tetragonal PbSi$_{6}$C$_{7}$ (space group I$\bar{4}$m2) by mBJ => conduction-band effective mass 0.36 m₀
orthorhombic In$_{2}$Ga$_{3}$P$_{3}$S$_{3}$ (space group Pmm2) by r2SCAN => hole conductivity effective mass (directional harmonic mean) 0.956 m₀
tetragonal LiAlI$_{4}$ (space group I$\bar{4}$) by PBEsol => ΔH$_{f}$ -1.1 eV per atom
orthorhombic Si$_{2}$GeS$_{6}$ (space group Fdd2) by LDA (remark: doubtful: it includes the strain energy of another functional's geometry) => ΔH$_{f}$ -0.6 eV per atom
W3Mn (space group Cmmm) by HSE03 => density of states within about 0.2 eV of the Fermi energy 0.460 states/eV per atom, spin polarisation near the Fermi level 27.23 %, largest local spin magnetic moment μ$_{spin}$ 3.960 Bohr magnetons
monoclinic PbSi$_{5}$ (space group C2/m), (001) in-plane biaxial strain of +1.2% by PET-OMAD-S (machine-learned potential) => minimum optical phonon frequency ω$_{min}$ at the Γ point (imaginary modes negative) 39.92 cm^-1
alpha-BeSO$_{4}$, at p = 1.5 GPa by AM05 => volume 12 Å^3/atom; vs experiment: BeSO4 (I-4) at ambient pressure: volume = 11.59 Å³/atom (diffraction)
monoclinic FrBrCl (space group C2/m) by PBEsol => conduction-band effective mass 1.04 m₀
monoclinic Mg$_{2}$SiGeO$_{6}$ (space group C2/m) by r2SCAN => minimum optical phonon frequency ω$_{min}$ at the Γ point (imaginary modes negative) 159.9 cm^-1, mean clamped-ion dielectric constant 3.411, long-wavelength refractive index n$_{∞}$ averaged over polarisation directions 1.847
TiMo2CN2 (space group P3m1) by optB86b-vdW => net magnetization 0.1 μB/atom
monoclinic ScClIBr (space group C2) by PET-MAD-S 1.6+D3(BJ) (machine-learned potential) => G$_{Hill}$ 6.77 GPa, aggregate Young's modulus Y (VRH) 17.16 GPa, maximum zone-centre phonon frequency ω$_{max}$ of the modelled cell 319.1 cm^-1, ΔE$_{mix}$ vs. C2/m ScClI$_{2}$ and C2/m ScClBr$_{2}$ 3.657 meV/atom, ν$_{VRH}$ 0.267
Ba2Cu2Cd2S5 (space group C2/m), -2% uniaxial strain along [001] by PBEsol (remark: doubtful) => mean clamped-ion dielectric constant 7.409, long-wavelength refractive index n$_{∞}$ averaged over polarisation directions 2.722
tetragonal Fe6AlGaSi4 (space group #139) by r2SCAN => volume 11 Å^3/atom
orthorhombic ordered Nb$_{3}$Mo$_{0.5}$W$_{1.5}$ (space group Amm2) by HISS => density of states within about 0.2 eV of the Fermi energy 0.681 states/eV per atom
Ti2GeN (space group P63/mmc) by r2SCAN (remark: without LO-TO splitting) => highest Γ-point phonon frequency 585 cm^-1
monoclinic Cd$_{2}$Si$_{2}$PSb$_{3}$ (space group C2) by LAK => theoretical energy band gap 1.0 eV
scheelite-type ZrSiO$_{4}$, at p = 5 GPa by r2SCAN => lattice constant a 4.714 Å, cell length c 10.44 Å, density 5.249 g/cm3, average nearest-neighbor distance 1.725 Å, minimum distance from Zr to its nearest neighbors 2.139 Å, longest Zr–neighbour distance in the first coordination sphere 2.250 Å; vs experiment: ZrSiO4 (I41/a) at ambient pressure: a = 4.734, c = 10.51 Å (diffraction); ZrSiO4 (scheelite type, I41/a) at ambient pressure: density = 5.19 g/cm³
hexagonal VGe$_{2}$ (space group P6$_{2}$22) by HSE06 => density of states within about 0.2 eV of the Fermi energy 0.412 states/eV per atom
trigonal GaAl$_{2}$As$_{3}$ (space group P3m1), (11$\bar{2}$0) in-plane biaxial strain of +1.6% by HSE06 => theoretical energy band gap 1.7 eV
rhombohedral CrWCl$_{6}$ (space group R$\bar{3}$) by PBEsol (remark: not the ground state) => density of states within about 0.4 eV of the Fermi energy 0.631 states/eV per atom, spin polarisation near the Fermi level -24.81 %, largest local spin magnetic moment μ$_{spin}$ 2.848 Bohr magnetons
monoclinic Pb$_{2}$WO$_{5}$ (space group C2/c) by MACE-MPA-0 (machine-learned potential) => Debye temperature Θ$_{D}$ from the average sound velocity 232.9 K
CaCu2Sn2 (space group C2/m), on the lattice of SrCu2Sn2 by r2SCAN => density of states within about 0.2 eV of the Fermi energy 0.375 states/eV per atom
TlHSe (space group P-1) by r2SCAN+D3(BJ) => hole conductivity effective mass (directional harmonic mean) 1.920 m₀
orthorhombic Sc$_{4}$YN$_{5}$ (space group Immm) by r2SCAN (remark: doubtful) => conduction-band effective mass 0.23 m₀